DFT results

BiSb3STe5 [Pm], +2.4% [001] uniaxial strain / r2SCAN+D3(BJ) / lattice constant a: 7.328 Å / lattice constant b: 4.216 Å / lattice constant c: 10.81 Å / density: 6.349 g/cm³ / mean distance to the nearest neighbour: 2.919 Å / shortest distance from Bi to its first shell of neighbours: 2.947 Å
In4AlP4Sb [Imm2], +1.5% [010] uniaxial strain / HSE06 hybrid DFT / lattice constant a: 4.196 Å / lattice constant b: 4.261 Å / lattice constant c: 29.46 Å / density: 4.614 g/cm³ / mean distance to the nearest neighbour: 2.546 Å / shortest distance from P to its first shell of neighbours: 2.429 Å
InAl4P5 [R3m], pressurized to 4.5 GPa / HSE06 hybrid DFT / lattice constant a: 3.867 Å / lattice constant c: 47.47 Å / density: 3.061 g/cm³ / mean distance to the nearest neighbour: 2.345 Å / shortest distance from P to its first shell of neighbours: 2.318 Å / longest distance from P to its first shell of neighbours: 2.504 Å
gallium monochloride (GaCl) [Cmcm] / rVV10 / lattice constant a: 3.786 Å / lattice constant c: 4.784 Å / density: 3.385 g/cm³ / mean distance to the nearest neighbour: 2.462 Å / shortest distance from Cl to its first shell of neighbours: 2.462 Å / longest distance from Cl to its first shell of neighbours: 2.462 Å
ScSnTe [P4/nmm], -1% biaxial strain in the (001) plane / DFT (PBEsol) / lattice constant a: 4.011 Å / lattice constant c: 8.896 Å / density: 6.758 g/cm³ / mean distance to the nearest neighbour: 2.928 Å / shortest distance from Te to its first shell of neighbours: 2.974 Å / longest distance from Te to its first shell of neighbours: 3.087 Å
Cs2AgTaSe4 [Fddd], +2% [010] uniaxial strain / DFT (PBEsol) / lattice constant a: 6.015 Å / lattice constant b: 14.74 Å / lattice constant c: 24.89 Å / density: 5.239 g/cm³ / mean distance to the nearest neighbour: 2.745 Å / shortest distance from Ag to its first shell of neighbours: 2.614 Å
AuCrS2 [R-3m] / HSE06 hybrid DFT / lattice constant a: 3.558 Å / lattice constant c: 21.28 Å / density: 6.687 g/cm³ / mean distance to the nearest neighbour: 2.326 Å / shortest distance from Cr to its first shell of neighbours: 2.402 Å / longest distance from Cr to its first shell of neighbours: 2.402 Å [expt.: a = 3.502, c = 21.531 Å (powder X-ray diffraction)]
1T-platinum diselenide [P-3m1] / r2SCAN+D3(BJ) / lattice constant a: 3.728 Å / lattice constant c: 5.242 Å / density: 9.290 g/cm³ / mean distance to the nearest neighbour: 2.513 Å / mean distance from Pt to its 6 nearest neighbours: 2.513 Å [expt.: a = 3.727 Å (1T bulk), density = 9.53 g/cm³]
hexagonal zinc telluride [P63mc] / r2SCAN meta-GGA / lattice constant a: 4.313 Å / lattice constant c: 7.096 Å / density: 5.606 g/cm³ / mean distance to the nearest neighbour: 2.647 Å / shortest distance from Te to its first shell of neighbours: 2.647 Å / longest distance from Te to its first shell of neighbours: 2.651 Å [expt.: a = 4.31, c = 7.09 Å (hexagonal high-temperature form, high-temperature form, above 430 C); ZnTe (sphalerite type, F-43m): density = 5.641 g/cm³ (298 K, X-ray diffraction)]
Ba2MnTeO6 [Fm-3m] / HSE06 hybrid DFT (remark: not the ground state) / lattice constant a: 8.220 Å / density: 6.616 g/cm³ / mean distance to the nearest neighbour: 2.150 Å [expt.: a = 8.207 Å (2 K, diffraction)]
CuPt-ordered InAlP2 [R3m], ε_biax = -1% in the (0001) plane / r2SCAN meta-GGA / lattice constant a: 3.977 Å / lattice constant c: 19.84 Å / density: 3.735 g/cm³ / mean distance to the nearest neighbour: 2.402 Å / shortest distance from P to its first shell of neighbours: 2.352 Å / longest distance from P to its first shell of neighbours: 2.554 Å
CaPtMnSi2 [I-4m2] / r2SCAN meta-GGA / lattice constant a: 4.104 Å / lattice constant c: 10.24 Å / density: 6.670 g/cm³ / mean distance to the nearest neighbour: 2.576 Å
GaAl2P3 [P3m1] / r2SCAN meta-GGA / lattice constant a: 3.865 Å / lattice constant c: 9.464 Å / density: 2.938 g/cm³ / mean distance to the nearest neighbour: 2.365 Å / shortest distance from Al to its first shell of neighbours: 2.365 Å / longest distance from Al to its first shell of neighbours: 2.371 Å
stishovite (SiO2) [P42/mnm] / r2SCAN meta-GGA / lattice constant a: 4.185 Å / lattice constant c: 2.669 Å / density: 4.269 g/cm³ / mean distance to the nearest neighbour: 1.760 Å [expt.: a = 4.177, c = 2.665 Å (diffraction), density = 4.3 g/cm³ (stishovite, approximate)]
Sr2WO5 [C2/c], ε_biax = +2.4% in the (001) plane / HSE06 hybrid DFT / lattice constant a: 11.65 Å / lattice constant b: 5.838 Å / lattice constant c: 7.674 Å / density: 5.976 g/cm³ / mean distance to the nearest neighbour: 2.065 Å / shortest distance from W to its first shell of neighbours: 1.915 Å
Ge4S7O [P1] / DFT (PBEsol) / lattice constant a: 5.775 Å / lattice constant b: 5.791 Å / lattice constant c: 8.062 Å / density: 3.276 g/cm³ / mean distance to the nearest neighbour: 2.106 Å
NbWB2 [Pmc21] / r2SCAN meta-GGA / lattice constant a: 3.132 Å / lattice constant b: 4.602 Å / lattice constant c: 6.020 Å / density: 11.42 g/cm³ / mean distance to the nearest neighbour: 2.109 Å
Hg2SnGeAs4 [I-42m] / r2SCAN meta-GGA / lattice constant a: 5.927 Å / lattice constant c: 12.29 Å / density: 6.862 g/cm³ / mean distance to the nearest neighbour: 2.539 Å
HgPbS [P3m1] / DFT (PBEsol) / lattice constant a: 4.175 Å / lattice constant c: 5.291 Å / density: 9.144 g/cm³ / mean distance to the nearest neighbour: 2.862 Å / mean distance from Pb to its 6 nearest neighbours: 2.999 Å
Ta3Rh5 [Cmmm] / r2SCAN meta-GGA / lattice constant a: 7.562 Å / lattice constant b: 8.120 Å / lattice constant c: 3.960 Å / density: 14.44 g/cm³ / mean distance to the nearest neighbour: 2.671 Å / mean distance from Rh to its 12 nearest neighbours: 2.782 Å
MgCdPbZnSe4 [I-4] / r2SCAN meta-GGA / lattice constant a: 6.264 Å / lattice constant c: 11.73 Å / density: 5.234 g/cm³ / mean distance to the nearest neighbour: 2.564 Å / shortest distance from Se to its first shell of neighbours: 2.461 Å / longest distance from Se to its first shell of neighbours: 2.943 Å
chalcopyrite zinc germanium phosphide / r2SCAN meta-GGA / lattice constant a: 5.447 Å / lattice constant c: 10.73 Å / density: 4.172 g/cm³ / mean distance to the nearest neighbour: 2.340 Å / shortest distance from Zn to its first shell of neighbours: 2.360 Å / longest distance from Zn to its first shell of neighbours: 2.360 Å [expt.: a = 5.465, c = 10.708 Å (chalcopyrite, single crystal), density = 4.175 g/cm³ (chalcopyrite)]
InGa2N3 [P3m1], ε_biax = -1.2% in the (0001) plane / r2SCAN meta-GGA / lattice constant a: 3.259 Å / lattice constant c: 8.198 Å / density: 6.525 g/cm³ / mean distance to the nearest neighbour: 1.965 Å / shortest distance from Ga to its first shell of neighbours: 1.917 Å / longest distance from Ga to its first shell of neighbours: 1.986 Å
Zr3Pt2PdZn3 [P-62m] / r2SCAN meta-GGA / lattice constant a: 7.179 Å / lattice constant c: 3.495 Å / density: 10.29 g/cm³ / mean distance to the nearest neighbour: 2.674 Å
VPdNi2Ge2 [P4mm] / r2SCAN meta-GGA / lattice constant a: 3.588 Å / lattice constant c: 6.199 Å / density: 8.741 g/cm³ / mean distance to the nearest neighbour: 2.414 Å / shortest distance from Ni to its first shell of neighbours: 2.373 Å / longest distance from Ni to its first shell of neighbours: 2.838 Å
AuAg2Sn [C2/m] / DFT (PBEsol) / lattice constant a: 5.831 Å / lattice constant b: 5.834 Å / lattice constant c: 4.291 Å / density: 12.09 g/cm³ / mean distance to the nearest neighbour: 2.916 Å / mean distance from Au to its 12 nearest neighbours: 2.956 Å
h-BN [P63/mmc], -2.4% biaxial strain in the (0001) plane / r2SCAN+rVV10 / lattice constant a: 2.442 Å / lattice constant c: 6.460 Å / density: 2.470 g/cm³ / mean distance to the nearest neighbour: 1.410 Å / shortest distance from N to its first shell of neighbours: 1.410 Å / longest distance from N to its first shell of neighbours: 1.410 Å [expt.: unstrained BN (hexagonal (layered), P63/mmc): a = 2.504, c = 6.661 Å; unstrained BN (hexagonal, P63/mmc): density = 2.27 g/cm³ (theoretical density)]
GeSi3C6 [Cm], at 5 GPa / r2SCAN meta-GGA / lattice constant a: 16.66 Å / lattice constant b: 2.801 Å / lattice constant c: 4.221 Å / density: 3.981 g/cm³ / mean distance to the nearest neighbour: 1.705 Å / shortest distance from Si to its first shell of neighbours: 1.821 Å
CsScS2 [P63/mmc], at 1.5 GPa / r2SCAN meta-GGA / lattice constant a: 3.840 Å / lattice constant c: 15.77 Å / density: 3.991 g/cm³ / mean distance to the nearest neighbour: 2.806 Å / shortest distance from S to its first shell of neighbours: 2.613 Å / longest distance from S to its first shell of neighbours: 2.613 Å
LaYO2Te [I4mm] / r2SCAN meta-GGA / lattice constant a: 4.024 Å / lattice constant c: 12.85 Å / density: 6.184 g/cm³ / mean distance to the nearest neighbour: 2.531 Å / mean distance from Te to its 22 nearest neighbours: 3.786 Å
TiSn2Se6 [C2/m], -3.6% [010] uniaxial strain / r2SCAN+D3(BJ) / lattice constant a: 14.11 Å / lattice constant b: 3.602 Å / lattice constant c: 9.092 Å / density: 5.660 g/cm³ / mean distance to the nearest neighbour: 2.617 Å / shortest distance from Se to its first shell of neighbours: 2.569 Å
HgCd4STe4 [R3m] / r2SCAN meta-GGA / lattice constant a: 4.547 Å / lattice constant c: 55.63 Å / density: 5.965 g/cm³ / mean distance to the nearest neighbour: 2.749 Å / shortest distance from Hg to its first shell of neighbours: 2.817 Å / longest distance from Hg to its first shell of neighbours: 2.828 Å